DFT results

Task: estimate the r2SCAN result for Ti6O (Cmmm).
Answer: ΔEf -0.88 eV atom⁻¹

Q: What does PBEsol give for neutral F at an interstitial site in B₂Cu₂O₆Sr (I4/mcm, No. 140) (44-atom host supercell) (remark: not the ground state)?
A: The total spin moment ms of the cell is 7 Bohr magnetons and the maximum site-projected spin moment is 0.638 Bohr magnetons.

Q: What does SevenNet-l3i5 (machine-learned potential) give for a Ca₃Ga₂Pt₄(010) slab (C2/m, No. 12) (6.4 Å thick film)?
A: The surface formation energy is 0.87 J m-2.

Task: estimate the PBEsol result for a Cd₃Hg₂S₅(100) slab (Imm2, No. 44) (8.3 Å thick film).
Answer: surface formation energy 0.34 J m-2

Task: estimate the r²SCAN-L result for GeIr₄Pb₃ (Pmm2, No. 25) (remark: doubtful: it includes the strain energy of another functional's geometry).
Answer: mixing energy relative to IrGe and IrPb in the Pnma structure 49.13 meV/atom

Q: What does GFN1-xTB (tight binding) give for a neutral Ge vacancy defect (site 4 of 8) in Ge₂Si (Cm, No. 8) (72-atom host supercell)?
A: The calculated E_LUMO − E_HOMO is 0.000 eV.

Task: estimate the SOGGA result for Au₈In (I4/mmm, No. 139).
Answer: N(E) within ~0.4 eV of EF 0.316 states/eV per atom

Q: What does MVS give for the (10-10) surface of RhAl2 (P-62m) (12.3 Å film)?
A: The N(E) within ~0.2 eV of EF is 0.383 states/eV per atom.

Q: What does r2SCAN give for a CoSnTi(112̄0) slab (P6₃/mmc, No. 194) (8.8 Å thick film)?
A: The surface formation energy is 1.59 J m-2.

Task: estimate the HSE12s+SOC result for an AuBaBiPtSb(100) slab (P2₁/m, No. 11) (9.8 Å thick film).
Answer: work function Φ 3.80 eV

Q: What does PBEsol give for InGaV2O8 (P2)?
A: The hole conductivity effective mass (directional harmonic mean) is 1.106 mₑ and the mixing energy relative to InVO₄ and GaVO₄ in the P2/c structure is 13.70 meV/atom.

Q: What does r2SCAN give for the (10-11) surface of ScInO (R-3m) (11.8 Å film)?
A: The surface formation energy is 0.82 J m-2.

Q: What does HSE06 give for a Cl₂Cs₂I₂Sn(100) slab (I4/mmm, No. 139) (8.3 Å thick film)?
A: The calculated lowest direct bandgap is 2.729 eV.
When bulk Cl2Cs2I2Sn (I4/mmm) is measured, the optical gap is 2.62 eV.

Q: What does PBEsol give for CaLa3Pt2Si2 (Pm)?
A: The N(E) within ~0.4 eV of EF is 0.750 states/eV per atom, the shear modulus (VRH average) is 22.28 GPa, the modulus of elasticity (Hill average) is 60.73 GPa, the highest Γ-point phonon frequency of the simulation cell is 311.6 cm^-1, the mixing energy relative to Ca₂PtSi and La₂PtSi in the P21/m structure is -1.363 meV/atom and the νH is 0.363.

Q: What does rev-vdW-DF2 give for I substituting for Te (site 1 of 3) in Hf2TiTe6 (P-3m1) (1 in 24)?
A: The N(E) within ~0.4 eV of EF is 0.402 states/eV per atom.

Q: What does HISS+SOC give for an AlPt₂Ti(110) slab (P4/mmm, No. 123) (4.0 Å thick film)?
A: The calculated bandgap is 0.00 eV.

Task: estimate the HSE06 result for a neutral Ru vacancy defect in F₆GaRu (R3̄, No. 148) (32-atom host supercell).
Answer: calculated largest spacing between adjacent energy levels near the Fermi level 2.492 eV, calculated E_LUMO − E_HOMO 2.492 eV, total spin moment ms of the cell 6 Bohr magnetons and maximum site-projected spin moment 1.340 Bohr magnetons

Task: estimate the LDA result for substitutional Cu on the Pd site in PdYZn₄ (F4̄3m, No. 216) (1 of 4 replaced).
Answer: N(E) within ~0.4 eV of EF 0.500 states/eV per atom

Task: estimate the PBEsol result for a Ni₃Sb₂Sn₂(010) slab (Cm, No. 8) (8.1 Å thick film).
Answer: N(E) within ~0.2 eV of EF 0.561 states/eV per atom

Task: estimate the PET-OMAD-S (machine-learned potential) result for Ga3AlP3As (Pm).
Answer: ΔEf -0.41 eV atom⁻¹

Q: What does r2SCAN give for Ir₂Ni₈Zn (C2/m, No. 12)?
A: The atomic volume is 11.4 Å³ per atom.

Task: estimate the HSE06 result for substitutional Bi on the Ge site in GePt₂ (I4/mmm, No. 139) (1 of 8 replaced).
Answer: N(E) within ~0.4 eV of EF 0.218 states/eV per atom

Q: What does DD-RSH-CAM give for Pb substituting for Ga (site 3 of 3) in InGa3Al4Se8 (P3m1) (1 in 9) (remark: doubtful)?
A: The calculated largest spacing between adjacent energy levels near the Fermi level is 0.695 eV and the total spin moment ms of the cell is 1 Bohr magnetons.

Task: estimate the r2SCAN result for substitutional Mn on the Ni site in Fe₂NNiZn (P4/mmm, No. 123) (25% Mn-doped).
Answer: N(E) within ~0.4 eV of EF 0.500 states/eV per atom, spin polarization around the Fermi energy -62.60 %, total spin moment ms of the cell 23.44 Bohr magnetons and maximum site-projected spin moment 3.164 Bohr magnetons

Task: estimate the r2SCAN result for AgScSe₂ (P2₁2₁2₁, No. 19).
Answer: calculated lowest direct bandgap 1.080 eV

Task: estimate the HSE06 result for a sheet of CoMnTe₂ (P4̄m2, No. 115) (N = 3 layers).
Answer: N(E) within ~0.2 eV of EF 0.197 states/eV per atom, spin polarization around the Fermi energy 78.77 % and maximum site-projected spin moment 4.140 Bohr magnetons

Task: estimate the HSE06 result for an AlGa₄PSb₄(100) slab (Imm2, No. 44) (4.2 Å thick film).
Answer: calculated bandgap 1.20 eV

Task: estimate the PBEsol result for the (11-20) surface of Ga3NPSb (P3m1) (3.7 Å film).
Answer: surface formation energy 0.21 J m-2

Q: What does HSE06 give for substitutional Si on the S site (next to 2 Cu and 2 Ge) in Cu₂GeS₃ (Imm2, No. 44) (1 of 15 replaced)?
A: The N(E) within ~0.4 eV of EF is 0.122 states/eV per atom.

Task: estimate the PBEsol result for an In₅ScTi₄(101) slab (P4/mmm, No. 123) (11.9 Å thick film) (remark: doubtful).
Answer: N(E) within ~0.2 eV of EF 0.877 states/eV per atom, spin polarization around the Fermi energy 14.13 % and maximum site-projected spin moment 0.992 Bohr magnetons

Task: estimate the HSE06 result for substitutional Sn on the In site (site 6 of 7) in As₆GaIn₇Sb₂ (Pm, No. 6) (1 of 14 replaced).
Answer: calculated E_LUMO − E_HOMO 0.000 eV

Q: What does PBEsol give for CrPdPt2 (P4/mmm)?
A: The atomic volume is 14.3 Å³ per atom.